Simulation summary

Within HSE06 hybrid DFT, Cu2InGaO4 (P2/m) is found to have a calculated smallest direct gap of 2.077 eV.

Bi2TeO6 (Ccce, #68) (on the lattice of Bi2SeO6) was studied in HSE06 hybrid DFT, where its calculated energy gap equals 2.46 eV.

ZrTi2Pt3Si3 (P3m1, #156) was studied in PBEsol0, where its calculated energy gap equals 2.45 eV.

ordered NaSbS0.5TeSe0.5 (P1, #1) was studied in r2SCAN meta-GGA, where its electron effective mass equals 0.19 mₑ.

NaBaSeF (P4/nmm, #129) was studied in DFT (PBEsol), where its lowest zone-center optical phonon frequency (negative if imaginary) equals 63.57 cm⁻¹, its average high-frequency dielectric constant equals 4.174 and its static refractive index n(0) averaged over directions equals 2.043.

ZrSe2 (R-3m) (+1.5% biaxial strain in the (0001) plane, other dimensions held) was studied in DFT-LDA (remark: doubtful: the gap is so narrow that the bands may be crossed or inverted), where its calculated smallest direct gap equals 0.935 eV. When unstrained ZrSe2 (P-3m1) is measured, the smallest direct gap is 1.61 eV.

Li2ZnThTe4 (P2/m, #10) was studied in DFT (PBEsol) (remark: doubtful), where its average high-frequency dielectric constant equals 11.34 and its static refractive index n(0) averaged over directions equals 3.367.

MgCd5S4Te2 (Cm) was studied in DFT (PBEsol), where its atomic volume equals 27.3 Å³ per atom.

RuRh3 (P-6m2, #187) was studied in SevenNet-0 (machine-learned potential), where its E_form equals 0.04 eV per atom.

ordered In0.25Ga0.25Sc0.5N (R3m, #160) (on the lattice of InGaAl2N4) was studied in r2SCAN meta-GGA (remark: without LO-TO splitting), where its maximum zone-center phonon frequency (no LO-TO splitting) equals 839 cm⁻¹.

LaFe2SiP (I4mm, #107) was studied in HISS (remark: without LO-TO splitting), where its maximum zone-center phonon frequency (no LO-TO splitting) equals 442 cm⁻¹.

famatinite In0.25Ga0.75As (at 3 GPa) was studied in r2SCAN meta-GGA (remark: without LO-TO splitting), where its maximum zone-center phonon frequency (no LO-TO splitting) equals 282 cm⁻¹.

Within HSE06 hybrid DFT, Zr2AlN (R-3m, #166) is found to have a lowest zone-center optical phonon frequency (negative if imaginary) of 140.6 cm⁻¹.

CoAl3 (P4/mmm, #123) was studied in DFT (PBEsol), where its D(E) averaged from about 0.2 eV below to about 0.2 eV above E_F equals 0.456 states/eV per atom, its ⟨v_F⟩ equals 5.796 10⁵ m/s, its G_VRH equals 33.29 GPa, its E_VRH equals 90.82 GPa, its single-crystal elastic constant C11 equals 227.8 GPa and its single-crystal elastic constant C12 equals 70.44 GPa.

RbBH4 (F-43m, #216) (on the lattice of CsBH4) was studied in DSH, where its calculated energy gap equals 9.69 eV.

Within DFT (PBEsol), cubic perovskite LaFeO3 (remark: doubtful) is found to have a maximum phonon frequency at Γ (simulation cell) of 632.0 cm⁻¹.

BaLaZn2Si2 (C2/m, #12) was studied in r2SCAN meta-GGA, where its atomic volume equals 24.6 Å³ per atom.

LiHfSe2 (P-3m1, #164) was studied in DFT (PBEsol), where its D(E) averaged from about 0.4 eV below to about 0.4 eV above E_F equals 0.351 states/eV per atom and its maximum phonon frequency at Γ (simulation cell) equals 322.7 cm⁻¹.

CrB-type YGe (Cmcm) (+0.8% biaxial strain in the (001) plane) was studied in r2SCAN meta-GGA, where its lowest zone-center optical phonon frequency (negative if imaginary) equals 106.3 cm⁻¹.

HfSnO4 (Cmmm) was studied in HSE06 hybrid DFT, where its atomic volume equals 12.2 Å³ per atom.

Within PET-OMat-S (machine-learned potential), PtNi2Co3 (P4/mmm) (on the lattice of PtNi2Al3) is found to have a lowest zone-center optical phonon frequency (negative if imaginary) of 75.43 cm⁻¹.

ordered Mg0.5Zn0.5RuGa (P-3m1, #164) was studied in PET-MAD-S 1.6 (machine-learned potential), where its atomic volume equals 14.2 Å³ per atom.

Within MACE-MPA-0 (machine-learned potential), η-AuSn4 (Ccce, #68) is found to have an atomic volume of 26.2 Å³ per atom. In experiments on AuSn4 (Aea2), the volume is 24.84 Å³/atom (diffraction).

Mn3Mo (Immm, #71) was studied in DFT (PBEsol), where its lowest zone-center optical phonon frequency (negative if imaginary) equals 142.3 cm⁻¹.

Y6Co4NiPd (I4/mmm, #139) was studied in PBEsol+DMFT, where its largest persistent d-electron local moment in the paramagnet equals 0.548 Bohr magnetons, its largest instantaneous d-shell moment m_inst equals 1.520 Bohr magnetons and its quasiparticle mass enhancement equals 1.993.

Within r2SCAN+D3(BJ), SbS2 (C2/m, #12) (+0.5% biaxial strain in the (001) plane) is found to have a strain energy E_s of 0.335 meV/atom and an average in-plane stress (σ_xx + σ_yy)/2 (tensile > 0) of 0.460 GPa.

Within r2SCAN meta-GGA, Rb2AuAgSe2 (C2/m, #12) is found to have a static dielectric constant ε_0 of 7.6.

Within r2SCAN+rVV10, IrPt3 (Pm-3m, #221) (on the lattice of IrRh3) (remark: doubtful) is found to have a ⟨v_F⟩ of 4.191 10⁵ m/s.

ordered Hf0.5Zr0.5Se2 (C2/m, #12) was studied in HSE06 hybrid DFT, where its calculated smallest direct gap equals 1.047 eV.

Sc3AlO6 (P-3m1, #164) was studied in r2SCAN meta-GGA, where its atomic volume equals 11.7 Å³ per atom.

chalcopyrite ZnSiP2 (-1% biaxial strain in the (100) plane) was studied in PET-OMAD-S (machine-learned potential), where its strain energy E_s equals 1.576 meV/atom and its average in-plane stress (σ_xx + σ_yy)/2 (tensile > 0) equals -1.401 GPa.

Within DFT (PBEsol), AlB2N3 (P3m1, #156) (at 10 GPa) (remark: without LO-TO splitting) is found to have a maximum zone-center phonon frequency (no LO-TO splitting) of 1194 cm⁻¹.